Simulation summary

1. NbTaMgO6 (P42nm, #102), (001) in-plane biaxial strain of +1.5%: GGA-PBEsol lattice parameter along the a axis 4.797 angstrom, c 9.085 angstrom, calculated density 6.263 g/cm³, average nearest-neighbor distance 1.991 angstrom, minimum first-shell distance around Mg 2.112 angstrom, longest Mg bond length in the first coordination shell 2.117 angstrom
2. Sn2Pb4P2O13 (Imm2, #44): GGA-PBEsol orientationally averaged effective hole mass (harmonic average) 0.863 m_e
3. ordered W0.5Mo0.5N (Pmm2, #25): MACE-MPA-0 (machine-learned potential) bulk modulus B 439 GPa
4. β′-AgMg, (001) in-plane biaxial strain of +3%: GGA-PBE cell volume per atom 19.1 Å3/atom [measured: unstrained AgMg (Pm-3m): volume = 18.16 Å³/atom (diffraction)]